tin silicide (SnSi2) in I4/mmm by r²SCAN+SOC (remark: doubtful: it includes the strain energy of another functional's geometry) → energy difference ΔE with respect to the C2/m phase 121.6 meV per atom
cubic SrTiO3 in Pm-3m, +2.4% biaxial strain in the (111) plane, other dimensions held by LDA (VWN) → calculated E_g^dir 1.953 eV [observed: unstrained SrTiO3 (Pm-3m): smallest direct gap 3.74 eV (photoelectrolysis quantum efficiency)]
lanthanum lutetium tantalum oxide (LaLu2TaO7) in Cmcm by SevenNet-0+D3(BJ) (machine-learned potential) → atomic volume 13 Å^3/atom
CdGePSb in I212121 by PBEsol+D3 (remark: doubtful: it includes the strain energy of another functional's geometry) → ΔH_f 0.1 eV/atom
intermetallic TiAgCuAl in F-43m by DFT-PBEsol (remark: without LO-TO splitting) → highest optical phonon frequency at Γ 258 cm^-1
CClN in Pmmn by rVV10 → calculated E_g^dir 5.467 eV
SbAl3N2P2 in P3m1 by hybrid DFT (HSE06) → calculated electronic band gap 0.0 eV
lead cadmium tin telluride (Pb3CdSnTe5) in R-3m, ordered, space group R3m, 14% unlike pairs by hybrid DFT (HSE06) (remark: doubtful: it includes the strain energy of another functional's geometry) → relative energy vs. the R3m ordering with 29% heteroatomic pairs -3.503 meV per atom
intermetallic Fe4IrGa5 in P4/mmm by SevenNet-l3i5 (machine-learned potential) → atomic volume 13 Å^3/atom
RbBrF2 in R-3m by DFT-PBEsol → second-order elastic constant C44 -0.65 GPa
barium europium titanium oxide (Ba3EuTi4O10) in I4/mmm by hybrid DFT (HSE06) → ΔH_f -2.9 eV/atom
Ge3Si3C2 in Pmm2, -1.2% axial strain in the [001] direction by DFT (r2SCAN) → a-axis length 3.533 Å, lattice parameter b 3.575 Å, lattice constant c 9.982 Å, ρ 4.296 g/cm^3, average nearest-neighbour interatomic distance 2.133 Å, shortest Si–neighbor distance in the first coordination shell 2.019 Å
delta-Gd6UO12 by HISS (remark: doubtful) → m_e* 8.64 m_e
SrIr2In9 in P6/mmm, +2.4% biaxial strain in the (11-20) plane, other dimensions held by DFT-PBEsol → electronic density of states near the Fermi level (within about 0.4 eV) 0.342 states/eV per atom, energy relative to the unstrained structure 11.51 meV per atom, half-trace of the in-plane stress tensor (compression negative) 3.018 GPa
C14H8S2 in P21/c by rVV10 → atomic volume 11 Å^3/atom [observed: volume 11.02 Å³/atom (123 K, diffraction)]
MnGa2Al6 in P-62m, P-62m order with 67% unlike pairs by hybrid DFT (HSE06) (remark: not the ground state; doubtful: it includes the strain energy of another functional's geometry) → relative energy vs. the P-62m ordering with 0% heteroatomic pairs 141.2 meV per atom
W2Ru in P-3m1 by MACE-MPA-0 (machine-learned potential) → second-order elastic constant C44 55.91 GPa, isotropic Poisson ratio (VRH) 0.393, polycrystalline longitudinal sound velocity 4.760 km s⁻¹, shear sound speed (polycrystalline) 1.998 km s⁻¹, Debye temperature from elastic constants 271.0 K
intermetallic Fe3In in Pm-3n by DFT (r2SCAN) → ρ 8.301 g/cm^3, average nearest-neighbour interatomic distance 2.488 Å, a-axis length 4.834 Å, average nearest-neighbor distance at the 12-coordinate In site 2.702 Å
CO2 in R-3c, at 1 GPa by DFT (LDA) → hole effective mass m_h* harmonically averaged over directions 3.636 m_e
intermetallic CePt2Al3 in P6/mmm by hybrid DFT (HSE06) → calculated electronic band gap 0.0 eV
Zn5HgSe3Te3 in P3m1, at 1.5 GPa by HLE16 → E_onset (α = 10 μm⁻¹) 3.066 eV, spectral reflectance at 589 nm 21.41 %, n(589 nm) 2.708, extinction coefficient at 589 nm 0.188, n(193 nm) 2.305, extinction coefficient at 193 nm 1.580
intermetallic FePtAl in P63/mmc by DFT (r2SCAN) → ΔH_f -0.6 eV/atom
intermetallic MoAg4 in I4/m by MACE-MPA-0 (machine-learned potential) → frequency of the lowest Γ-point optical mode (negative values denote imaginary frequencies) 102.1 cm^-1
intermetallic TaCo2 in Fd-3m, without spin polarization by hybrid DFT (HSE06) → calculated electronic band gap 0.0 eV